AgBP₂S₆, isolated sheet, +1.5% biaxial strain in its plane; PBE0@PBE; calculated energy band gap: 3.0 eV
chalcopyrite LiInSe₂; PW91; calculated energy band gap: 1.6 eV [observed: LiInSe2 (Pna21): band gap 2.83 eV (300 K, UV-vis-NIR transmission)]
ZrSSe, sheet, on the lattice of PtSSe; DFT-PBEsol; calculated energy band gap: 0.3 eV
Ba3SrSn4O12 (Pmm2), +2.4% uniaxial strain along [100], other dimensions held; DFT-PBEsol (remark: doubtful); calculated energy band gap: 1.0 eV
Mg₄GeSnO₈ (#10), on the lattice of Mg4HfSnO8; DFT-HSE06; calculated energy band gap: 4.3 eV
TiMoN2 (P-6), +1.6% biaxial strain in the (0001) plane; DFT (LDA); calculated energy band gap: 0.0 eV
ZrSnS2Se2 (P3m1), -2% uniaxial strain along [1-100]; DFT-PBEsol; calculated energy band gap: 0.2 eV
LiPd₂Pb (#225), on the lattice of LiPd2Ge; AM05; calculated energy band gap: 0.0 eV
BaSrHfTiO6 (F-43m), -1.5% biaxial strain in the (001) plane; GW (G0W0 from PBE); calculated energy band gap: 4.1 eV
InSbS₃ (#160); DFT (LDA); calculated energy band gap: 0.7 eV
K₂TaNbO₆ (#38), +1.5% biaxial strain in the (001) plane; DFT-HSE06; calculated energy band gap: 3.0 eV [observed: unstrained KTa0.5Nb0.5O3 (alloy): band gap 3.6 eV]
cubic SrTiO₃ (#221); PBE0; calculated energy band gap: 4.1 eV [observed: band gap 3.2 eV (powder, photoelectrochemical photocurrent spectrum)]
Hg₂Zn₅S₆Te (#160); DFT-HSE06; calculated energy band gap: 0.4 eV
Mg3Zn5O8 (Pm), +1% uniaxial strain along [001]; DFT (LDA); calculated energy band gap: 1.6 eV
HfGe₂TiO₈ (#25), +2% uniaxial strain along [010]; PBE+D3(BJ); calculated energy band gap: 2.0 eV
MgCdZnTe₃ (#156); GW (G0W0 from PBE); calculated energy band gap: 1.7 eV
In₃AlP₃As (#160); DFT (LDA); calculated energy band gap: 0.6 eV
HgMgSe2 (P3m1), P3m1 order with 38% unlike pairs; DFT-PBEsol (remark: doubtful: the gap is so narrow that the bands may be crossed or inverted); calculated energy band gap: 0.1 eV
ordered Zr₀.₅Ti₀.₅C (#59); DFT-PBE; calculated energy band gap: 0.0 eV
NaScSe₂O₆ (#62), +6.75% shear strain between [010] and [100]; DFT-PBEsol; calculated energy band gap: 3.7 eV [observed: unstrained NaScSe2O6 (Pnma): optical gap 5.5 eV (298 K, UV-vis diffuse reflectance)]
OsSnS (#31); DFT-PBEsol; calculated energy band gap: 0.5 eV
Tl₃TaSe₄ (#217); DFT-PBE; calculated energy band gap: 2.3 eV
Pb₄SnSe₃Te₂ (#8); DFT-PBE; calculated energy band gap: 0.4 eV
SnSSe, isolated sheet, +6% biaxial strain in its plane; PBE+SOC; calculated energy band gap: 1.1 eV